First-principles data

SCAN predicts that Au1 In1 Pd2 (P4$_{2}$/mmc) has a density of states within about 0.4 eV of the Fermi energy of 0.337 states/eV per atom.
PET-OMAD-S (machine-learned potential) gives Al1 As3 Ga5 N3 (P3m1) a volume of 16 Å3/atom.
rVV10 gives carbon disulfide (CS$_{2}$) (P4$_{2}$/mnm) (at 1.5 GPa) an electron effective mass m* of 0.86 m_0.
r²SCAN+rVV10 gives SiBi4Se7 (P-3m1) a bulk modulus K of 36 GPa.
HSE06+D3 gives tantalum pentoxide (Ta$_{2}$O$_{5}$) (P$\bar{1}$) (remark: doubtful: a label or description may not fit the structure that was computed) a volume of 14 Å3/atom. Measurements on Ta2O5 (Pmmm) find a volume of 12.73 Å³/atom (diffraction).
PET-OMat-S (machine-learned potential) predicts that strontium plumbate (SrPbO$_{3}$) (R$\bar{3}$c) (remark: without LO-TO splitting) has a highest phonon wavenumber at q = 0 (without LO–TO splitting) of 559 cm^-1.
r²SCAN gives Ba4PtSeI2 (P2/m) (on the lattice of Ba4PtSI2) an average nearest-neighbour interatomic distance of 3.226 angstrom and an avg. NN distance at the Se site (6 neighbors) of 3.250 angstrom.
HSE06 predicts that Hg1 Na1 Se1 (C2/m) (+2% uniaxial strain along [001], other dimensions held) has a calculated band gap of 2.0 eV.
r²SCAN+rVV10 gives C2 Ga1 O1 Ti4 (P$\bar{6}$m2) a density of states within about 0.2 eV of the Fermi energy of 0.358 states/eV per atom.
MACE-MPA-0 (machine-learned potential) predicts that Mg2 Pt9 Sc1 (R$\bar{3}$m) has a lowest zone-centre optic mode frequency (negative when imaginary) of -42.15 cm^-1.
optB88-vdW gives cubic perovskite SrFeO3 (Pm-3m) a density of states within about 0.2 eV of the Fermi energy of 0.227 states/eV per atom, a spin polarization near E$_{F}$ of -29.24 % and a largest local spin magnetic moment μ$_{spin}$ of 2.844 μ_B. In the lab, SrFeO3 (Pm-3m) shows an ordered moment of 2.7 μB (cubic perovskite, for Fe, spiral order, near-stoichiometric oxygen).
MACE-MPA-0 (machine-learned potential) predicts that Se2 Sn1 Sr1 (P4/mmm) has a lowest zone-centre optic mode frequency (negative when imaginary) of -76.00 cm^-1.
SCAN+rVV10 gives CuAlSeS (P-4) (remark: doubtful: it includes the strain energy of another functional's geometry) an E$_{f}$ of -0.9 eV atom⁻¹.
r²SCAN gives Co5 Ga6 V1 (Immm) (+3% biaxial strain in the (010) plane, other dimensions held) a net magnetization of 0.4 μB per atom.
r²SCAN gives Hg3 Se2 Sn1 Te2 (P4/mmm) a density of states within about 0.2 eV of the Fermi energy of 0.359 states/eV per atom.
r²SCAN+D3(BJ) gives C$_{4}$H$_{5}$NO$_{4}$S (P$\bar{1}$) (+2% biaxial strain in the (100) plane) (remark: doubtful) a hole effective mass m$_{h}$* harmonically averaged over directions of 7.172 m_0.
MACE-MPA-0 (machine-learned potential) gives Al6 O12 Te1 (R$\bar{3}$) a bulk modulus K of 221 GPa.
HSEsol gives Al2 Ir1 Mn2 Pt1 Rh2 (P$\bar{4}$m2) (P-4m2 order with 100% unlike pairs) a density of states within about 0.4 eV of the Fermi energy of 0.144 states/eV per atom, a spin polarization near E$_{F}$ of 23.84 % and a largest local spin magnetic moment μ$_{spin}$ of 4.166 μ_B.
r²SCAN predicts that B1 Co6 Ga2 (P$\bar{6}$2m) (spins ferromagnetic) has a net magnetization of 1.0 μB per atom.
PBEsol gives Cu4 Hg5 Mn1 (P4/mmm) (-1.2% biaxial strain in the (001) plane) a calculated band gap of 0.0 eV.
HSE06 gives calcium hexafluorotitanate (CaTiF$_{6}$) (Fm$\bar{3}$m) (+2% biaxial strain in the (001) plane, other dimensions held) a calculated lowest direct band-gap energy E$_{dir}$ of 6.938 eV, a total energy per atom referenced to zero strain of 5.666 meV per atom and an average in-plane stress (tensile positive) of 2.911 GPa.
HSE06 gives SnMoSSe3 (Pm) a calculated band gap of 0.0 eV.
r²SCAN gives LaRuGa3 (I4mm) a theoretical density of 7.557 g/cc, an average nearest-neighbour interatomic distance of 2.623 angstrom, a lattice parameter a of 4.281 angstrom, a unit-cell parameter c of 10.77 angstrom and an avg. NN distance at the Ru site (5 neighbors) of 2.494 angstrom.
r²SCAN predicts that Cl5 K2 Ni1 (I4mm) (on the lattice of Rb2NiCl5) has a G$_{VRH}$ of 3.91 GPa, a Young's modulus (Voigt–Reuss–Hill average) of 10.32 GPa, a c$_{11}$ of 17.91 GPa, a c$_{12}$ of 5.95 GPa, a c$_{13}$ of 6.14 GPa and a c$_{33}$ of 14.15 GPa.